formula; symmetry; system; method; remark; net magnetic moment [μB per atom]; expt.
TiAl3-type Pt3V; -; (100) slab, slab thickness = 3.8 Å; DFT-PBE; -; 0.24; -
Cu3Co; R-3m, no. 166; (11-20) slab, slab thickness = 3.7 Å; DFT-PBEsol; -; 0.44; -
Sb2ScFeO6; R3m, no. 160; -; DFT (LDA); not the ground state; 0.50; -
V2NbTaO8; P-1, no. 2; -; DFT-PBE; -; 0.33; -
Cu8Ag4Ni3Co; P3m1, no. 156; -; DFT-r2SCAN; -; 0.22; -
Mn2CaGe2; I4/mmm, no. 139; (100) slab, slab thickness = 5.9 Å; DFT-PBEsol; -; 1.00; -
Co2PtNi2; R3m; (11-20) surface, 3.9 Å film; DFT-PBE; -; 1.13; -
Ni; -; (11-20) film, about 8 Å thick, with Fe for the outermost Ni; DFT (LDA); -; 1.44; -
Ni2Fe3; R-3m, no. 166; -; DFT (LDA); -; 1.86; Fe0.6Ni0.4 (alloy, Fm-3m): saturation moment per atom = 1.8 μB (experimental value quoted from Swartzendruber et al.)
AgCo; R-3m, no. 166; (11-20) slab, slab thickness = 6.8 Å; WC; -; 0.90; -
Ni2PClBr2; Pmm2, no. 25; nanosheet, 2 layers thick; DFT (LDA); -; 0.00; -
Heusler Co2FeGe; -; (110) slab, slab thickness = 6.0 Å; DFT-PBEsol; -; 1.23; -